Computed values

compound & space group & measured & theory & remark & average volume per atom [Å³ per atom] \\
\hline
CuInTe$_{2}$ & P3m1 & CuInTe2 (I-42d): volume 29.33 Å³/atom (diffraction) & DFT-PBE & - & 31.3 \\
WAlBi & I4mm & - & PET-MAD-S 1.6 (machine-learned potential) & - & 18.7 \\
Au & Fm$\bar{3}$m & volume 16.88 Å³/atom (293 K, diffraction) & PET-OMAD-S (machine-learned potential) & - & 16.9 \\
HgZn3S4 & P3m1 & - & PET-OMAD-S (machine-learned potential) & - & 20.6 \\
Hf4TaVNb2N8 & Fmm2 & - & DFT-PBEsol & - & 10.6 \\
Hf$_{2}$NO & R$\bar{3}$m & - & MACE-MPA-0 (machine-learned potential) & doubtful: it relaxed to a cell whose proportions differ from the given one's by over 8% & 11.9 \\
CdHg$_{2}$STe$_{2}$ & P3m1 & - & DFT-PBE & - & 33.0 \\
Sn$_{4}$SiCGe$_{4}$ & Imm2 & - & GFN1-xTB (tight binding) & - & 23.0 \\
Al$_{3}$GaN$_{4}$ & Cm & - & DFT (LDA) & - & 10.4 \\
ε-Au$_{3}$In & - & volume 17.98 Å³/atom (diffraction) & DFT-PBEsol & - & 17.9 \\
WMoSi$_{4}$ & P$\bar{1}$ & - & DFT-PBEsol & - & 13.3 \\
Li$_{2}$CoAlO$_{4}$ & C2/m & - & DFT-PBE & - & 8.3 \\
NaO$_{3}$Cl & P2$_{1}$/m & NaO3Cl (P21/c): volume 14.67 Å³/atom (diffraction) & DFT-PBEsol & - & 13.9 \\
GaBNAs & P$\bar{6}$m2 & - & MACE-MPA-0+D3(BJ) (machine-learned potential) & - & 14.9 \\
PdPt$_{3}$Ge$_{4}$ & Pm & - & DFT-PBEsol & - & 16.1 \\
In$_{4}$GaSb$_{5}$ & I$\bar{4}$m2 & - & DFT (r2SCAN) & - & 33.9 \\
AlSiGeTaO8 & I-4m2 & - & DFT (LDA) & - & 9.9 \\
Cd$_{2}$SSe & P3m1 & - & PET-OMat-S (machine-learned potential) & - & 28.0 \\
Na2LiCu3Cl6 & P31m & - & DFT-PBE & - & 22.9 \\
Ta$_{4}$VC$_{5}$ & Immm & - & PET-OMat-S (machine-learned potential) & - & 10.9 \\
In$_{2}$GaAlAs$_{2}$P$_{2}$ & Pmm2 & - & PET-OMat-S (machine-learned potential) & - & 24.9 \\
GeSiN2O & P21 & - & r2SCAN+D3(BJ)-ATM & - & 12.7 \\
SnGeSi2O8 & C2 & - & MACE-MPA-0 (machine-learned potential) & - & 16.8 \\
AgAl$_{5}$ & C2/m & - & DFT (r2SCAN) & - & 16.2 \\
Sr$_{2}$CuO$_{3}$ & Immm & volume 14.54 Å³/atom (diffraction) & DFT-PBEsol & - & 14.2 \\
Bi$_{3}$SbTe$_{6}$ & Pm & - & PBE+D3(BJ) & - & 33.6 \\
Ga$_{10}$AlInP$_{10}$As$_{2}$ & P1 & - & DFT (r2SCAN) & - & 21.3 \\
N-melilite (Y$_{2}$Si$_{3}$N$_{4}$O$_{3}$) & - & - & MACE-MPA-0 (machine-learned potential) & - & 12.0 \\
In & Fm$\bar{3}$m & In (I4/mmm): volume 25.49 Å³/atom (diffraction) & DFT-PBE & - & 27.6 \\
ZrTiSi2 & Pmn21 & - & DFT-PBE & - & 16.3 \\
Ba$_{2}$CaWO$_{6}$ & I4/m & volume 14.76 Å³/atom (diffraction) & DFT-PBEsol & - & 14.5 \\
Li$_{2}$PtSb & F$\bar{4}$3m & - & DFT (r2SCAN) & - & 15.7 \\